Simulation summary

When ScVC2 [P6_3/mmc] is calculated with DFT (r2SCAN), the heat of formation is -0.65 eV/atom.
We ran DFT (r2SCAN) on Cu9Be4AuSi4B2S20 [I-4] and found that its heat of formation is -0.63 eV/atom.
When Mg3NbN3F [Pmmm] is calculated with DFT (r2SCAN), the heat of formation is -1.57 eV/atom.
We ran DFT (r2SCAN) on ordered Ga0.5Al1.5O3 [R3] and found that its heat of formation is -2.99 eV/atom.
We ran DFT (r2SCAN) on TlCu3S2 [P-3m1] and found that its heat of formation is -0.28 eV/atom. In the lab, TlCu3S2 (C2/m) shows a formation enthalpy of -159 kJ/mol (298 K, EMF).
We ran DFT (r2SCAN) on La2Cu2O5 [Pbam] and found that its heat of formation is -2.39 eV/atom.
When Zn2SnS4 [I-42m] is calculated with DFT (r2SCAN), the heat of formation is -0.73 eV/atom.
When LiTaCoGa [F-43m] is calculated with r2SCAN+rVV10, the heat of formation is -0.28 eV/atom.
When BeH2 (beryllium hydride) [Cmce] is calculated with DFT (r2SCAN), the heat of formation is -0.07 eV/atom. Experiment gives BeH2 (phase not stated) a formation enthalpy of -4.55 kcal/mol (298 K).
When La6BiSe7 [R3] is calculated with DFT (r2SCAN), the heat of formation is -2.16 eV/atom.
We ran DFT (r2SCAN) on ZrCoGe [P-62m] and found that its heat of formation is -0.67 eV/atom.
When CsKHgGeTe4 [C2/c] is calculated with r2SCAN+rVV10, the heat of formation is -0.63 eV/atom.
When Hf4GeSe9 [R-3m] is calculated with r2SCAN+rVV10, the heat of formation is -1.30 eV/atom.
When GeNbCl8 [Cmmm] is calculated with r2SCAN+rVV10, the heat of formation is -1.37 eV/atom.
When Ni4InO8 [R-3m] is calculated with DFT (r2SCAN), the heat of formation is -1.13 eV/atom.
We ran DFT (r2SCAN) on NiSi2 (nickel disilicide) [Fm-3m] and found that its heat of formation is -0.35 eV/atom. Experiment gives it a formation enthalpy of -94.2 kJ/mol (298 K).
When NH4In4I5 [P-4] is calculated with DFT (r2SCAN), the heat of formation is -0.48 eV/atom.
When Tl2Pb2ZrO5 [C2/m] is calculated with r2SCANh, the heat of formation is -1.76 eV/atom.
When LiTiNbO5 [I4/m] is calculated with DFT (r2SCAN), the heat of formation is -2.92 eV/atom.
When PtGe2 (platinum digermanide) [Cmce] is calculated with optB86b-vdW, the heat of formation is -0.32 eV/atom.
We ran rev-vdW-DF2 on SbTe5 [R-3m] and found that its heat of formation is 0.02 eV/atom.
When CaHf6TiCo6PtSb7As [R3m] is calculated with DFT (r2SCAN), the heat of formation is -0.79 eV/atom.
We ran DFT (r2SCAN) on NaZn2ScO4 [R-3m] and found that its heat of formation is -2.36 eV/atom.
When CaHgTi2O6 [P4_2/nmc] is calculated with DFT (r2SCAN), the heat of formation is -2.77 eV/atom.
We ran DFT (r2SCAN) on Ir7Al [Fm-3m] and found that its heat of formation is -0.25 eV/atom.
When PuB2 (plutonium diboride) [P6/mmm] is calculated with DFT (r2SCAN), the heat of formation is -0.48 eV/atom.
We ran r2SCAN+U on CaV2O6 (calcium metavanadate) [C2/m] and found that its heat of formation is -2.69 eV/atom. Measurements on it find a formation enthalpy of -2329 kJ/mol (298 K, Kubaschewski's thermochemical tables).
We ran DFT (r2SCAN) on Ta2ZnAl5 [P4/mmm] and found that its heat of formation is -0.31 eV/atom.
When monoclinic tungsten dioxide is calculated with hybrid DFT (HSE06), the heat of formation is -1.88 eV/atom. Experiment gives it a formation enthalpy of -589.5 kJ/mol (298.15 K).
We ran r2SCAN+rVV10 on NaIn5Te8 [I-4m2] and found that its heat of formation is -0.47 eV/atom.
We ran DFT (r2SCAN) on BeI2 (beryllium iodide) [Pna2_1] and found that its heat of formation is -0.65 eV/atom. Measurements on BeI2 (phase not stated) find a formation enthalpy of -192.46 kJ/mol.
We ran DFT (r2SCAN) on D8₈ Mn5Si3 and found that its heat of formation is -0.38 eV/atom. In the lab, it shows a formation enthalpy of -200.9 kJ/mol (298 K).